Simulation summary

When 2H-MoTe2 (#194) ([1-100] axis strained uniaxially by +3.6%) is calculated with r2SCAN+rVV10 (remark: without LO-TO splitting), the top zone-centre optical mode is 290 cm⁻¹. In experiments on unstrained MoTe2 (P63/mmc), the highest zone-centre phonon is 290 cm⁻¹ (micro-Raman).
We ran PBE on Mn3Co3AsP2 (#189) and found that its heat of formation is -0.48 eV atom⁻¹.